Simulation summary

1. Pd4Au5 in #139: r²SCAN density ρ 15.96 g/cc, energy above the convex hull of competing phases 9 meV/atom, E_coh 3.82 eV per atom, density of states at the Fermi level 0.41 per eV per atom
2. AgGaTeSe in #9, temperature: 600, bands: hse06, doping: 19: Boltzmann transport at a constant relaxation time (r2SCAN's bands fitted to HSE06's, with spin-orbit coupling) S (p = 10¹⁹ cm⁻³, T = 600 K, constant τ) 334 μV K⁻¹, m*_cond (10¹⁹ holes/cm³, 600 K) 0.57 m₀, Fermi surface complexity factor at a hole concentration of 10¹⁹ cm⁻³ and 600 K 1.3, power factor S²σ at optimal hole doping at 600 K for a relaxation time of 10 fs 20.8 μW/(cm K²), maximum p-type power factor along the best axis at 600 K (τ = 10 fs) 32.4 μW/(cm K²), best-to-worst-axis S²σ ratio at 600 K, at the hole concentration that maximizes the best-axis S²σ 2.4
3. L12-ordered CoPt3: r²SCAN formation energy -0.1 eV per atom
4. Ba3Sc2O5Br2 in #139: HSE06, with r2SCAN's spin-orbit correction calculated photodiode band gap 5.24 eV
5. La2RhZn16 in #160: r²SCAN V/N 16 Å³/atom
6. CoSb2-type rhodium diphosphide: GLLB-SC calculated E_g (GLLB-SC) 0.59 eV; vs lab value: optical gap = 1.0 eV (300 K, direct, approximate)
7. Ba2YF7 in #15: r2SCAN0 calculated band gap 10.5 eV
8. SbAs2Se6 in #15: r2SCAN+rVV10 total magnetic moment per atom 0.0 Bohr magnetons per atom
9. ScV2O6 in #8: Slack's formula on r2SCAN+U's elastic constants lattice thermal conductivity estimated with the Slack equation at 300 K 5.57 W/m·K
10. Nd4Cu2O7 (201) surface in #12: r2SCAN+U+rVV10 (remark: may be polar) surface energy 1.4 J/m2
11. Sr2CoOsO6 in I4/m: r²SCAN formation energy -2.1 eV per atom
12. Mg2HgSe3 in Cc: r2SCAN's bands fitted to HSE06's (with spin-orbit coupling) HSE06 band gap of the underlying bands, including spin–orbit coupling 2.09 eV
13. Na2Te4O9 (sodium tetratellurite) in #2: r²SCAN V/N 16 Å³/atom; vs lab value: Na2Te4O9 (Pccn): volume = 15.48 Å³/atom (298 K, diffraction)
14. Ta2AlC MAX phase (20-21) surface: r²SCAN surface energy 2.4 J/m2
15. BaGe2O5 (barium digermanate) in #64: strained cells' levels (r2SCAN, without spin-orbit coupling) hole deformation potential 2.4 eV
16. Ga2Te3 (gallium(III) telluride) in #9: r2SCAN, of the electrons alone, at long wavelengths refractive index 3.094, optical birefringence 0.162
17. WMo2O6 in #14, temperature: 300, mass of: W, mass: 96.0: Boltzmann equation in r2SCAN, with W's mass set to 96 (remark: without scattering by electrons; metallic, and in good metals electrons carry most of the heat; the lattice part leaves out scattering by electrons, so may be too high) orientation-averaged phonon thermal conductivity at 300 K from the Boltzmann transport equation using r²SCAN and a modified mass for one element 33.68 W/m·K, maximum directional κ_L at 300 K from the r2SCAN phonon Boltzmann transport equation with one element's mass modified 36.37 W/m·K, smallest principal component of the lattice thermal conductivity tensor at 300 K from the Boltzmann transport equation with r²SCAN and a modified mass for one element 31.09 W/m·K, κ_lat anisotropy ratio (max/min) at 300 K from the r2SCAN phonon BTE with mass substitution on a single element 1.17, κ_lat (avg., isotopically pure, 300 K, r2SCAN-BTE, mass of one element modified) 34.73 W/m·K, lattice thermal conductivity along the a axis at 300 K from the Boltzmann transport equation in r2SCAN with the atomic mass of one element changed 34.23 W/m·K
18. Sc2BiSb in #166: r²SCAN density ρ 6.65 g/cc, energy above the convex hull of competing phases 9 meV/atom, E_coh 4.20 eV per atom, density of states at the Fermi level 0.15 per eV per atom
19. Cu23Sn6 in Fm-3m: r²SCAN shear elastic modulus 33 GPa, modulus of elasticity 90 GPa
20. Ag2TcCl6 in #148: HSE (remark: without spin-orbit coupling) HSE06 Fermi surface complexity factor for electrons 2.1, m_e* (HSE06, lightest direction) 2.78 m₀, effective mass m* of electrons along the axis of largest mass from the HSE06 hybrid functional 3.17 m₀, min[E_CB2(k) − E_CB1(k)] for k near the CBM (HSE06) 0.07 eV, assured HSE06 conduction-band complexity factor 0.9, assured electron density-of-states effective mass (HSE06) 2.80 m₀
21. Ca2ZrO4 in P4122: r2SCANh V/N 15 Å³/atom
22. beta-silver metavanadate in #8: HSE calculated band gap 2.7 eV
23. ZrTi2Ni in Cmcm: r²SCAN formation energy -0.2 eV per atom
24. La3NS3 in #62: HSE formation energy -2.2 eV per atom